When Y<sub>3</sub>In<sub>3</sub>ZrTe<sub>8</sub> (No. 166) is calculated with r²SCAN (remark: without LO-TO splitting), the top optical phonon is 189 cm-1.
When MgTiPtIr (F-43m) is calculated with HSE06 (remark: without LO-TO splitting), the top optical phonon is 332 cm-1.
We ran r²SCAN on Be<sub>2</sub>CdZn<sub>2</sub>S<sub>5</sub> (No. 160) (remark: without LO-TO splitting) and found that its top optical phonon is 632 cm-1.
When C<sub>6</sub>Br<sub>4</sub>O<sub>6</sub>Ru<sub>2</sub> (No. 12) (at p = 1 GPa) is calculated with PET-OMat-S+D3(BJ) (machine-learned potential) (remark: without LO-TO splitting), the top optical phonon is 2131 cm-1.
When intermetallic CeAg2Ga (Fm-3m, #225) is calculated with HSE06 (remark: without LO-TO splitting), the top optical phonon is 143 cm-1.
When Bi<sub>2</sub>O<sub>2</sub>Se (No. 139) (applied [100]–[001] shear of +3.6%) is calculated with PBEsol (remark: without LO-TO splitting), the top optical phonon is 435 cm-1.
When spinel Ni<sub>2</sub>GeO<sub>4</sub> (at p = 16 GPa) is calculated with HSE06 (remark: without LO-TO splitting), the top optical phonon is 840 cm-1.
When TaNi<sub>2</sub>Si<sub>2</sub> (No. 139) is calculated with LDA (remark: without LO-TO splitting), the top optical phonon is 570 cm-1.
We ran SevenNet-0 (machine-learned potential) on SrCo<sub>2</sub>Pb<sub>2</sub> (No. 139) (in the unit cell of SrCo<sub>2</sub>Sn<sub>2</sub>) (remark: doubtful: it relaxed to a cell whose proportions differ from the given one's by over 8%; without LO-TO splitting) and found that its top optical phonon is 200 cm-1.
When HgZn<sub>3</sub>STe<sub>3</sub> (No. 156) (+2.4% equibiaxial strain in (10-10)) is calculated with Stillinger-Weber (force field) (remark: without LO-TO splitting), the top optical phonon is 396 cm-1.
When MgRuGa (No. 47) (+2.4% equibiaxial strain in (100)) is calculated with r²SCAN (remark: without LO-TO splitting), the top optical phonon is 298 cm-1.
We ran PBEsol on Sc<sub>2</sub>SSe<sub>2</sub> (No. 71) (remark: without LO-TO splitting) and found that its top optical phonon is 294 cm-1.
When RbScO<sub>2</sub> (No. 122) is calculated with MACE-MPA-0 (machine-learned potential) (remark: without LO-TO splitting), the top optical phonon is 682 cm-1.
When PtCd5 (P-62m) is calculated with PET-OMat-S (machine-learned potential) (remark: without LO-TO splitting), the top optical phonon is 146 cm-1.
When InAl<sub>5</sub>P<sub>4</sub>As<sub>2</sub> (No. 156) is calculated with GFN1-xTB (tight binding) (remark: without LO-TO splitting), the top optical phonon is 419 cm-1.
We ran HSE06 on MnRuAl (P4/nmm) (remark: without LO-TO splitting) and found that its top optical phonon is 390 cm-1.
When HfZr<sub>4</sub> (No. 87) is calculated with PET-OMat-S (machine-learned potential) (remark: without LO-TO splitting), the top optical phonon is 153 cm-1.
When Cs<sub>3</sub>O<sub>4</sub>F (No. 139) is calculated with SevenNet-l3i5 (machine-learned potential) (remark: without LO-TO splitting), the top optical phonon is 1110 cm-1.
When Ag<sub>2</sub>HgGeSe<sub>2</sub>Te<sub>2</sub> (No. 42) is calculated with r²SCAN (remark: without LO-TO splitting), the top optical phonon is 241 cm-1.
When Ta<sub>5</sub>Mo<sub>2</sub> (No. 139) is calculated with EAM (force field) (remark: without LO-TO splitting), the top optical phonon is 205 cm-1.
When Cu<sub>2</sub>HgGeTe<sub>2</sub>SSe (No. 8) (uniaxial strain ∥ [001]: +1.2%) is calculated with PET-MAD-S 1.6 (machine-learned potential) (remark: without LO-TO splitting), the top optical phonon is 294 cm-1.
We ran PET-OMat-S (machine-learned potential) on CuZrGe (No. 139) (remark: without LO-TO splitting) and found that its top optical phonon is 245 cm-1.
When YNiGa<sub>2</sub> (No. 166) is calculated with PBEsol (remark: without LO-TO splitting), the top optical phonon is 252 cm-1.
When Rh<sub>3</sub>Ru (No. 221) is calculated with PET-OMat-S (machine-learned potential) (remark: without LO-TO splitting), the top optical phonon is 201 cm-1.
When hexagonal ZrO (P-62m) (+1.8% shear strain between [0001] and [1-100]) is calculated with PBEsol (remark: without LO-TO splitting), the top optical phonon is 536 cm-1.
Experimentally, unstrained BN (rhombohedral, ABC stacking, R3m) has a highest zone-centre phonon of 1366 cm⁻¹ (powder, Raman spectroscopy). We ran r2SCAN+rVV10 on r-BN (R3m) (+2% uniaxial strain along [11-20]) (remark: without LO-TO splitting) and found that its top optical phonon is 1338 cm-1.
When NbC (No. 63) is calculated with PBEsol (remark: without LO-TO splitting), the top optical phonon is 593 cm-1.
We ran Stillinger-Weber (force field) on Cd<sub>4</sub>SSe<sub>2</sub>Te (No. 160) (+2% equibiaxial strain in (10-10)) (remark: without LO-TO splitting) and found that its top optical phonon is 346 cm-1.
We ran r²SCAN on Mg4NbPN6 (Cm) (remark: without LO-TO splitting) and found that its top optical phonon is 926 cm-1.
We ran r²SCAN on Ba4H4At3I (I4mm) (remark: without LO-TO splitting) and found that its top optical phonon is 819 cm-1.
We ran PET-OMat-S (machine-learned potential) on IrPtGe (No. 216) (remark: without LO-TO splitting) and found that its top optical phonon is 234 cm-1.
Experimentally, TiNiO3 (R-3) has a highest zone-centre phonon of 705 cm⁻¹ (powder, Raman spectroscopy). We ran r²SCAN on ilmenite TiNiO3 (R-3) (remark: not the ground state; without LO-TO splitting) and found that its top optical phonon is 696 cm-1.